B3LYP predicts that GeSi5 (P3m1) (uniaxial strain ∥ [11-20]: -2.4%) has a computed band-gap energy of 1.33 eV.
MACE-MPA-0 (machine-learned potential) gives Al2VTi3N2 (P-6m2) a volume of 12.8 Å³ per atom.
r2SCAN meta-GGA predicts that Cd2FeHgTe4 (Pmm2) (+2.25% uniaxial strain along [010], other dimensions held) has a maximum atom-resolved spin moment of 3.453 μB, an E(ε) − E(0) of 3.468 meV atom⁻¹ and a uniaxial stress σ (positive in tension) of 1.453 GPa.
DFT (PBEsol) predicts that NiIrMnTa (Pmmm) has a lowest zone-center optical phonon frequency (negative if imaginary) of 136.0 1/cm.
DFT-LDA gives Kr (Fm-3m) (+3% biaxial strain in (111), no Poisson relaxation) a computed band-gap energy of 6.77 eV. In the lab, unstrained Kr (solid) shows a band gap of 11.6 eV (between occupied and unoccupied single-particle bands).
r2SCAN meta-GGA gives Np2Te5 (P4_2/nmc) a volume of 30.1 Å³ per atom.
DFT-LDA predicts that TiB12 (Fm-3m) has a mean density of states in a window of roughly ±0.4 eV centred on E_F of 0.144 states/eV per atom.
r2SCAN meta-GGA predicts that gamma-Ti3O5 (C2/c) (uniaxial strain ∥ [100]: -2.4%) has a cell length a of 9.861 Å, a unit-cell edge length b of 5.077 Å, a lattice parameter c of 7.224 Å, a density of 4.405 g/cc, a mean nearest-neighbour (NN) spacing of 1.945 Å and a smallest first-neighbour distance of titanium of 1.882 Å. When Ti3O5 (C2/c) is measured, a = 10.115, b = 5.074, c = 7.182 Å (on the paper's own axes). When unstrained Ti3O5 (γ, monoclinic, C2/c) is measured, the density is 4.35 g/cm³ (X-ray density).
BEEF-vdW gives Pd3ScCd2 (P4/mmm) a mean density of states in a window of roughly ±0.2 eV centred on E_F of 0.432 states/eV per atom.
GAM predicts that Co7Mo (Pmmm) (at the lattice parameters of FeCo7) has a mean density of states in a window of roughly ±0.2 eV centred on E_F of 1.163 states/eV per atom, a spin polarization near E_F of -55.52 % and a maximum atom-resolved spin moment of 1.858 μB.
r2SCAN meta-GGA predicts that In8CuCoNi2 (P422) has a mean density of states in a window of roughly ±0.4 eV centred on E_F of 0.543 states/eV per atom, a Hill-averaged shear modulus G_H of 24.54 GPa, a Hill-averaged Young's modulus of 66.80 GPa, a second-order elastic constant C11 of 127.9 GPa, a second-order elastic constant C12 of 73.92 GPa and a second-order elastic constant C13 of 65.17 GPa.
HSE06 hybrid DFT gives SnPb7S6Se2 (P2/m) (+3% biaxial strain in (100), no Poisson relaxation) a computed band-gap energy of 0.72 eV.
DFT (PBEsol) gives Cu3IrSc4 (P4/mmm) a second-order elastic constant C33 of 153.4 GPa, a second-order elastic constant C44 of 57.92 GPa, a ν (Hill average) of 0.330, a polycrystalline longitudinal sound velocity of 4.896 km s⁻¹, a transverse sound velocity v_t of the polycrystalline aggregate of 2.465 km s⁻¹ and a Θ_D (elastic) of 323.6 K.
r2SCAN50 predicts that MgTl2HfTe4 (P4/nbm) has a computed band-gap energy of 3.57 eV.
DD-PBE0 predicts that SnAg2Cl6 (R-3) (ε_biax = -2% in the (0001) plane) has a computed minimum direct band gap of 3.981 eV.
DFT (PBEsol) predicts that RhCrCoSe4 (Cm) (parallel (FM) spin order) has a maximum atom-resolved spin moment of 2.467 μB, a mean density of states in a window of roughly ±0.4 eV centred on E_F of 0.675 states/eV per atom and a spin polarization near E_F of 13.69 %.